Pt3Ni5 [No. 12] by WC -> near-Fermi-level density of states (DOS, window half-width ≈ 0.4 eV) 1.461 states/eV per atom, spin polarization P close to the Fermi level -53.89 %, largest atomic spin magnetic moment 0.760 μB
(010) NiSn2 surface [No. 62], film 8.0 angstroms in thickness by HISS -> near-Fermi-level density of states (DOS, window half-width ≈ 0.2 eV) 0.398 states/eV per atom
Sc4SbBi3 [No. 13], substitutional lead on the scandium site (next to 5 Bi and 1 Sb), 12.5% Pb doping by TM -> near-Fermi-level density of states (DOS, window half-width ≈ 0.4 eV) 0.310 states/eV per atom
Y2SnN [No. 166], neutral missing nitrogen atom, supercell of 28 atoms by GGA-PBEsol -> near-Fermi-level density of states (DOS, window half-width ≈ 0.4 eV) 0.408 states/eV per atom
Ce4TeSe3Cl4 [I4mm] by GGA-PBEsol -> calculated band gap E_g 0.00 eV
Rb2NaMnF6 [No. 139] by r²SCAN -> volume per atom 15.0 Å^3/atom; vs observed: volume 15.15 Å³/atom (diffraction)
(010) ordered Mg0.2Hg0.8Te surface [No. 160], film 6.9 angstroms in thickness by AM05 (remark: doubtful: it includes the strain energy of another functional's geometry) -> γ_surf 0.23 J m⁻²
Pd5Pt7Al4 [Amm2] by r²SCAN -> calculated band gap E_g 0.00 eV
(10-10) Zr6CuTe2 surface [No. 189], film 19.7 angstroms in thickness by optPBE-vdW -> work function Φ 3.77 eV
RbLiBr2 [P4/nmm] by TASK -> calculated minimum vertical band gap 7.540 eV
(001) La2AsSe surface [No. 141], film 9.1 angstroms in thickness by r²SCAN -> γ_surf 0.62 J m⁻²
(110) Ti3AuAl2 surface [No. 123], film 4.0 angstroms in thickness by GGA-PBEsol -> γ_surf 1.86 J m⁻²
BeZn2TeSe2 [Cm] by PET-OMAD-S+D3(BJ) (machine-learned potential) -> volume per atom 21.5 Å^3/atom
(100) InGa5N6 surface [No. 5], film 4.9 angstroms in thickness by GGA-PBEsol -> CBM depth below vacuum 4.56 eV
Na3NbSe4 [No. 217], neutral missing sodium atom, supercell of 32 atoms by GGA-PBEsol -> calculated widest gap in the density of states around E_F 1.208 eV, calculated energy gap between occupied and unoccupied states 0.000 eV
Sc3SiC [Pm-3m] by LDA -> near-Fermi-level density of states (DOS, window half-width ≈ 0.4 eV) 0.440 states/eV per atom